{"compound": "anatase (TiO₂)", "system": "+3% isotropic strain within the (100) plane", "measured": "unstrained TiO2 (anatase, I41/amd): hole mass 0.8 m_e (298 K)", "method": "PBEsol", "remark": "doubtful", "orientationally averaged effective hole mass (harmonic average) [m0]": 1.478}
{"compound": "Co₃Fe", "space_group": "No. 221", "method": "PBE", "total magnetic moment per atom [Bohr magnetons per atom]": 1.86}
{"compound": "RbNaH₂O₂", "space_group": "No. 6", "system": "+1% isotropic strain within the (001) plane", "method": "SevenNet-0 (machine-learned potential)", "volume [Å³/atom]": 17.4}
{"compound": "L12 Pt₃Zn", "system": "uniaxial strain ∥ [001]: +3%, transverse dimensions constant", "method": "AM05", "remark": "doubtful", "average v_F [10⁵ m/s]": 3.913}
{"compound": "Mg₂CdPb", "space_group": "No. 216", "system": "same cell size and shape as Li₂CdPb", "method": "PBE+D3(BJ)", "remark": "doubtful", "average v_F [10⁵ m/s]": 8.852}
{"compound": "InPb₂BiO₆", "space_group": "No. 225", "method": "HSEsol", "calculated minimum direct energy gap [eV]": 0.902}
{"compound": "Al₂GaBAs₄", "space_group": "No. 111", "system": "+2.4% (001) biaxial strain, out-of-plane dimension fixed", "method": "PBEsol", "orientationally averaged effective hole mass (harmonic average) [m0]": 0.140, "elastic strain energy [meV atom⁻¹]": 12.79, "average in-plane stress (σ_xx + σ_yy)/2 (tensile > 0) [GPa]": 4.001}
{"compound": "HfZrSi2O8", "space_group": "I-4m2", "method": "LAK", "calculated band gap [eV]": 5.33}
{"compound": "MgZnO₂", "space_group": "No. 122", "method": "rigid-ion Morse (force field)", "isotropic shear modulus μ (Hill approximation) [GPa]": 33.79, "E_VRH [GPa]": 93.59, "second-order elastic constant C11 [GPa]": 152.9, "second-order elastic constant C12 [GPa]": 126.8, "second-order elastic constant C13 [GPa]": 127.1, "second-order elastic constant C33 [GPa]": 152.3}
{"compound": "NaLaSn₂S₆", "space_group": "No. 123", "method": "WC", "calculated band gap [eV]": 0.00}
{"compound": "La3Sc", "space_group": "Imm2", "system": "-2.4% uniaxial strain along [010]", "method": "BLYP", "calculated band gap [eV]": 0.00}
{"compound": "Hf3BC2", "space_group": "I4/mmm", "method": "PBE", "volume [Å³/atom]": 13.0}
{"compound": "CsRbHfCl₆", "space_group": "No. 216", "method": "SevenNet-l3i5 (machine-learned potential)", "volume [Å³/atom]": 33.1}
{"compound": "GaAlP2", "space_group": "P3m1", "system": "P3m1 order with 25% unlike pairs", "method": "PET-OMat-S (machine-learned potential)", "formation energy per atom [eV per atom]": -0.52}
{"compound": "TiSiTe", "system": "isolated sheet, same cell size and shape as ZrSiTe", "method": "PBEsol", "electron work function [eV]": 4.86}
{"compound": "ScFePd", "space_group": "No. 74", "method": "PBE", "volume [Å³/atom]": 16.1}
{"compound": "Pd₂NiSn", "space_group": "No. 59", "system": "same cell size and shape as Ag₂NiSn", "method": "TPSS", "remark": "doubtful", "density of states N(E) averaged over approximately E_F ± 0.2 eV [states/eV per atom]": 0.578}
{"compound": "LaYGa₂O₆", "space_group": "No. 123", "system": "at 3 GPa", "method": "PBE", "volume [Å³/atom]": 11.5}
{"compound": "cubic CsPbBr₃", "system": "uniaxial strain ∥ [111]: -1.6%", "method": "GLLB-SC", "calculated band gap [eV]": 2.89}
{"compound": "Ga₃AlO₆", "space_group": "No. 8", "system": "uniaxial strain ∥ [100]: +3.6%, transverse dimensions constant", "measured": "Al0.5Ga1.5O3 (alloy, monoclinic beta, C2/m): band gap 5.15 eV (film, XPS energy loss onset)", "method": "PBE", "calculated minimum direct energy gap [eV]": 2.510}
{"compound": "Fe₆SnGeC₂", "space_group": "No. 123", "method": "PET-OMat-S (machine-learned potential)", "volume [Å³/atom]": 10.8}
{"compound": "CoCuIr₄O₈", "space_group": "No. 216", "method": "PBEsol", "maximum spin magnetic moment on a single atom [μ_B]": 2.240}
{"compound": "GaVCSi", "space_group": "No. 156", "method": "PBE", "volume [Å³/atom]": 15.4}
{"compound": "ZnAl₂O₄ spinel", "measured": "volume 9.44 Å³/atom (diffraction)", "method": "rigid-ion Morse (force field)", "volume [Å³/atom]": 9.3}